DFT results

compound, space group, system, theory, remark, computed band gap [eV], experiment
(110) bcc indium surface, -, 13.2 Å film, DFT (r2SCAN), -, 0.00, "bulk In (phase not stated): band gap 0 eV (a metal, no gap)"
Bi2Sb2Se3Te3, Cm, "atomically thin sheet, 1 layer", HSE06@PBE, -, 1.35, -
CuGaO2, Pna21, -, BLYP, -, 0.25, "band gap 1.47 eV (powder, diffuse reflectance absorption edge)"
(11-20) CoPtSi4 surface, R-3m, 7.8 Å film, DFT (r2SCAN), -, 0.00, -
Pb2ZrTiO6, P4mm, -, mBJ, -, 3.17, -
InGa3Se4, Cm, -, DFT (LDA), -, 0.49, -
(11-20) barium disilicide surface, P6/mmm, 8.1 Å film, DFT (LDA), -, 0.00, bulk BaSi2 (Pnma): band gap 1.24 eV (diffuse reflectance)
(100) FeTeSe surface, Pmn21, 3.8 Å film, MS2, doubtful, 0.00, -
Ba4ZrO6, R-3c, -, DFT-PBEsol, -, 3.16, -
(11-20) Al2AsBi surface, P3m1, 6.4 Å film, AM05, -, 0.31, -
vanadium dioxide, -, "thin (100)-oriented layer, about 11 Å thick, with Se for the outermost O", vdW-DF-C09, -, 0.00, -
(010) disilicon dinitride oxide surface, Cmc21, 11.1 Å film, hybrid DFT (HSE06), -, 4.54, -
SnS2, Fd-3m, "(001) surface, 10.6 Å film", DFT-PBE, -, 0.90, "SnS2 (P-3m1): band gap 2.28 eV (single crystal, p-type, halogen-free vapor transport, 5% excess sulfur)"
WMoTe4, C2/m, "sheet, 1 layer", HSE06@PBE, -, 1.62, -
InGa5P3Sb3, Cm, -, DFT-PBE, -, 0.00, -
Ca3GaAl2Sb, Imm2, -, r2SCAN+D3(BJ)-ATM, -, 0.00, -
SnSi7, Fmm2, -, optB88-vdW, -, 0.72, -
(110) chalcopyrite copper indium diselenide surface, I-42d, 4.1 Å film, DFT-PBE, -, 1.18, bulk CuInSe2 (I-42d): band gap 1.0 eV
Ge2SSe, Pmc21, -, HSE06@PBE, -, 1.71, "Ge2SSe (alloy, Pnma): band gap 1.28 eV (optical absorption)"
Zr3SiO8, P2/m, -, HSE06@PBE, -, 4.63, -
(11-20) InGaPSb surface, P3m1, 6.3 Å film, DFT (LDA), -, 0.22, -
Bi2SeTe2, R3m, -, HSE06@PBE, -, 0.76, "Bi2SeTe2 (kawazulite, rhombohedral tetradymite-type, R-3m): band gap 0.3 eV (single crystal, 295 K, infrared reflectance with Kramers-Kronig analysis)"
K2PdH4, I4/mmm, -, HSEsol, -, 3.86, -
MgSn3Se4, Pm-3m, -, WC, -, 0.00, -